SCAN+rVV10 predicts that hexagonal GaNi6Ta in P-6m2 has a volume per atom of 11.3 Å³/atom. DFT-r2SCAN predicts that tetragonal ordered SrS0.8Te0.2 in I4/m has a volume per atom of 29.6 Å³/atom. DFT-r2SCAN predicts that hexagonal ordered Si0.5Sn0.5 in P63mc has a volume per atom of 27.2 Å³/atom. DFT-HSE06 predicts that hexagonal MoN in P63/mmc ((10-10) in-plane biaxial strain of +1.2%) has a volume per atom of 9.9 Å³/atom. In the lab, unstrained MoN (P63mc) shows a volume of 10.01 Å³/atom (diffraction). r2SCAN+D3(BJ)-ATM+SOC gives trigonal RhCdTlI6 in P312 a volume per atom of 38.2 Å³/atom. DFT-PBEsol predicts that triclinic ScYLa2O6 in P1 has a volume per atom of 15.4 Å³/atom. WC gives zinc-blende BeS in F-43m ((110) in-plane biaxial strain of +2%) a volume per atom of 14.7 Å³/atom. DFT-r2SCAN gives tetragonal BiVNbTi in I4/mmm a volume per atom of 18.2 Å³/atom.